PBEsol+SOC gives SnGe₇C₄ [P3m1] a density of states within about 0.4 eV of the Fermi level of 0.157 states/eV per atom.
hybrid DFT (HSE06) gives CaAg₃Ga₂ [Cmmm] (+1% biaxial strain parallel to (001)) a density of states within about 0.2 eV of the Fermi level of 0.279 states/eV per atom, an energy relative to the unstrained cell of 1.633 meV/atom and a mean in-plane stress, positive in tension of 1.262 GPa.
DFT-PBEsol predicts that Sc₃GaPb [Pm3̄m] has a density of 5.468 g/cm³, a mean distance to the nearest neighbour of 2.708 Å, a lattice constant a of 5.001 Å and a mean distance from the Ga site to its 6 nearest neighbours of 2.500 Å.
hybrid DFT (HSE06) predicts that VBiO₅ [C2/c] (+0.75% biaxial strain parallel to (001)) has a calculated smallest direct gap of 2.292 eV.
DFT (r2SCAN) predicts that ScZrCo₄ [F4̄3m] has a density of 7.835 g/cm³, a mean distance to the nearest neighbour of 2.539 Å, a lattice constant a of 6.806 Å and a mean distance from the Zr site to its 16 nearest neighbours of 2.854 Å.
DFT-PBEsol predicts that epsilon-Au₃In has a density of states within about 0.2 eV of the Fermi level of 0.304 states/eV per atom.
PBEsol+DMFT gives CaMnCr₄Se₈ [F4̄3m] ([111] axis strained by +1%, remaining dimensions unchanged) a largest lasting moment of a d shell in the paramagnet of 4.802 μB and a largest instantaneous moment of a d shell of 4.823 μB.
hybrid DFT (HSE06) predicts that Ti₄VMo₃C₄ [R3m] has a density of states within about 0.4 eV of the Fermi level of 0.543 states/eV per atom.
r2SCAN+D4 predicts that AgInSe₂ (silver indium selenide) [R3̄m] (+0.75% biaxial strain parallel to (112̄0)) has a density of states within about 0.2 eV of the Fermi level of 0.218 states/eV per atom, a mean Fermi velocity of 3.480 10⁵ m/s, an energy relative to the unstrained cell of 0.857 meV/atom and a mean in-plane stress, positive in tension of 0.816 GPa.
r2SCAN+rVV10 predicts that Sn₃Ge₆Si [R3m] has a formation energy of 0.07 eV/atom.
DFT (r2SCAN) gives V2FePd5 [I4/mmm] a net magnetic moment of 0.99 μB/atom.
AM05 predicts that Zr3PdAl3Ge2 [P-62m] has a volume of 17.1 Å³/atom.
DFT (r2SCAN) predicts that Si2SnGe [Cc] (-1% uniaxial strain along [001]) has an energy relative to the unstrained cell of 0.984 meV/atom and a uniaxial stress, positive in tension of -1.315 GPa.
DFT (r2SCAN) gives Cs₂NaRhF₆ [Fm3̄m] (+3% biaxial strain parallel to (001)) a static dielectric constant of 7.6.
PET-OMAD-S (machine-learned potential) gives A15 Nb₃Ir a volume of 16.7 Å³/atom. When it is measured, the volume is 16.92 Å³/atom (diffraction).
r2SCAN+rVV10 gives ZrW₂S₅Se [Cm] (+1.5% biaxial strain parallel to (001)) (remark: without LO-TO splitting) a highest zone-center phonon frequency of 423 cm-1.
DFT (r2SCAN) predicts that In₄B₂N₄AsP [Cm] (in the Ga₄B₂N₄AsP lattice) has a calculated band gap of 0.44 eV.
N12 predicts that Ag2HgZrTe4 [I-42m] (remark: doubtful: the gap is so narrow that the bands may be inverted) has a mean electron effective mass of 0.32 m_e.
r2SCAN+D3(BJ) predicts that TiPt2S2Se4 [P3m1] (-1.5% biaxial strain in the (0001) plane) (remark: without LO-TO splitting) has a highest zone-center phonon frequency of 346 cm-1.
AM05 predicts that Ta2Nb4Mo3W3 [I4/mmm] has a volume of 16.4 Å³/atom.
hybrid DFT (HSE06) gives InGa₂B₂P₅ [R3m] a mean electron effective mass of 0.32 m_e.
hybrid DFT (HSE06) gives Ti₃C₂N [Immm] a volume of 9.7 Å³/atom.
DFT-PBEsol gives RhGaS [Pmn21] (-2% uniaxial strain along [010]) (remark: without LO-TO splitting) a highest zone-center phonon frequency of 414 cm-1.
DFT (r2SCAN) predicts that SnHgS₂ [P3m1] has a lowest optical phonon at the zone centre (negative if imaginary) of 14.13 cm⁻¹.